Simulation summary

| Crystal | Symmetry | Case | Method | Result | experimental value |
|---|---|---|---|---|---|
| orthorhombic ordered BeSe0.75S0.25 | Amm2 | - | MACE-MPA-0 (machine-learned potential) | E_form -0.81 eV per atom | - |
| hcp Ti | - | -1.6% uniaxial deformation along [1-100] | MACE-MPA-0 (machine-learned potential) | volume per atom 17.2 Å³/atom | unstrained Ti (P63/mmc): volume = 17.66 Å³/atom (diffraction) |
| rhombohedral Ge7SSe5Te | R3m | - | HISS | theoretical band gap 0.65 eV | - |
| rhombohedral LiAlC2O6 | R-3 | - | LDA | E_form -2.26 eV per atom | - |
| A15 Mo3Si | Pm-3n | - | LDA | DOS near EF (about ±0.4 eV) 0.441 states/eV per atom | - |
| epsilon-Au3In | - | 3 GPa | rMS-RPBEl | volume per atom 17.7 Å³/atom | Au3In (Pmmn) at ambient pressure: volume = 17.98 Å³/atom (diffraction) |
| tetragonal Zr4NiGa | I422 | - | PBEsol | DOS near EF (about ±0.2 eV) 1.125 states/eV per atom; GH 24.16 GPa; VRH-averaged elastic modulus E 67.98 GPa; elastic tensor component C11 175.0 GPa; elastic tensor component C12 99.41 GPa; elastic tensor component C13 100.5 GPa | - |
| trigonal SrCdS2O8 | P-3m1 | - | r2SCAN | E_form -1.95 eV per atom | - |
| hexagonal AuZn5 | P-62m | 5 GPa | TM | DOS near EF (about ±0.2 eV) 0.154 states/eV per atom | - |
| orthorhombic CdSnGeO4 | Pmc21 | - | SCAN+rVV10 | E_form -1.47 eV per atom | - |
| monoclinic Zr3S4Se2 | Cm | - | r²SCAN+rVV10 | volume per atom 23.8 Å³/atom | - |
| Lu2NbBiO8 | C2 | - | PBEsol | min. optical phonon freq. at Γ (imag. as negative) 80.08 cm-1; direction-averaged optical dielectric constant 5.981; long-wavelength refractive index n∞ averaged over polarisation directions 2.446 | - |